Calculated properties

[PBE] WVSe2Te2 [P-6m2, No. 187], on the lattice of WMoSe2Te2: magnetic moment = 0.13 μB/atom
[LDA (VWN)] Mn2GaAlGe2 (manganese gallium aluminum germanide) [P4mm, No. 99], -2.4% biaxial strain in the (110) plane: magnetic moment = 0.50 μB/atom
[LAK] CaLa2FeO6 [R-3]: magnetic moment = 0.20 μB/atom
[r²SCAN] TiV3O8 (titanium vanadium oxide) [Immm, No. 71]: magnetic moment = 0.25 μB/atom
[LDA] Cd2MnO4 (cadmium manganese oxide) [Fmmm, No. 69], at 2.5 GPa: magnetic moment = 0.00 μB/atom
[LDA] MnPS3 [C2/m, No. 12], +0.8% biaxial strain in the (001) plane: magnetic moment = 0.00 μB/atom
[rev-vdW-DF2] HfCrCN [R3m, No. 160], on the lattice of HfWCN: magnetic moment = 0.63 μB/atom
[WC] TiYAl2O6 (titanium yttrium aluminum oxide) [P-3m1, No. 164]: magnetic moment = 0.10 μB/atom
[PBE] MgMn2Se3 (magnesium manganese selenide) [Cmcm, No. 63], +3% biaxial strain in the (001) plane: magnetic moment = 0.00 μB/atom
[PBE+U] BaV2O4 (barium vanadium oxide) [Pca21, No. 29]: magnetic moment = 0.00 μB/atom
[WC] Co-Cu-In-Tl compound Co2Cu2InTl [P-6m2, No. 187]: magnetic moment = 0.40 μB/atom
[PBE] MnHg2Te3 (manganese mercury telluride) [Cm, No. 8], +3% shear strain between [010] and [001]: magnetic moment = 0.00 μB/atom
[revPBE] VFeC (vanadium iron carbide) [P3m1, No. 156], +1.6% uniaxial strain along [0001]: magnetic moment = 0.47 μB/atom
[PBE] TiVP4O14 [P1, No. 1], +2% biaxial strain in the (001) plane: magnetic moment = 0.05 μB/atom
[PBE] pyrochlore Gd2Sn2O7, -4.5% biaxial strain in the (001) plane, other dimensions held: magnetic moment = 1.27 μB/atom
[PBEsol] Ti-Ru-Ni compound Ti4Ru5Ni [P4/mmm, No. 123]: magnetic moment = 0.13 μB/atom
[PBE] CoF2 [P42/mnm], -3% biaxial strain in the (001) plane: magnetic moment = 0.00 μB/atom
[PBEsol] Mo3CrN4 [C2/m], +1% uniaxial strain along [0001]: magnetic moment = 0.00 μB/atom
[rev-vdW-DF2] AgCrP2Se6 [C2, No. 5]: magnetic moment = 0.30 μB/atom
[optB88-vdW] MnAs (manganese arsenide) [P63/mmc, No. 194], on the lattice of MnSb: magnetic moment = 1.73 μB/atom [observed: unstrained MnAs (NiAs type, P63/mmc): saturation moment per atom 1.7 μB (0 K)]
[PBEsol] Sr2HfRuO6 [C2/m], +1% biaxial strain in the (100) plane, other dimensions held: magnetic moment = 0.20 μB/atom
[PBE] W2TiVO8 [Immm], -2.4% biaxial strain in the (001) plane (remark: not the ground state): magnetic moment = 0.18 μB/atom
[r²SCAN] V4Pb4O13 (vanadium lead oxide) [P1, No. 1]: magnetic moment = 0.00 μB/atom
[revPBE] CsTiICl2 [P4/mmm, No. 123], -0.75% uniaxial strain along [100]: magnetic moment = 0.40 μB/atom
[r2SCAN+rVV10] NiPtF6 (nickel platinum fluoride) [R-3, No. 148]: magnetic moment = 0.25 μB/atom [observed: saturation moment per atom 0.136 μB (LiSbF6 type, 4.2 K, magnetization vs 1/H)]
[r²SCAN] spinel CdCr2S4, +2.25% biaxial strain in the (001) plane: magnetic moment = 0.86 μB/atom [observed: unstrained CdCr2S4 (Fd-3m): saturation moment per atom 0.8286 μB (single crystal, 4.5 K, SQUID magnetometry at 1 T)]
[PBE] MgCdCu2O4 (magnesium cadmium copper oxide) [Pm, No. 6], +2.4% shear strain between [010] and [100]: magnetic moment = 0.19 μB/atom
[PBEsol] Mn3GaN (manganese gallium nitride) [Pm-3m, No. 221]: magnetic moment = 0.57 μB/atom
[LDA] Cu2FeSnSe4 [I-42m]: magnetic moment = 0.00 μB/atom
[PBE] MoCoSi (molybdenum cobalt silicide) [F-43m, No. 216], -3% biaxial strain in the (001) plane: magnetic moment = 0.00 μB/atom
[LDA] Co-Cu-Sn compound CoCu2Sn [P-6m2, No. 187] (remark: not the ground state): magnetic moment = 0.24 μB/atom
[r²SCAN] La2NiO4 (lanthanum nickel oxide) [Fmmm, No. 69]: magnetic moment = 0.00 μB/atom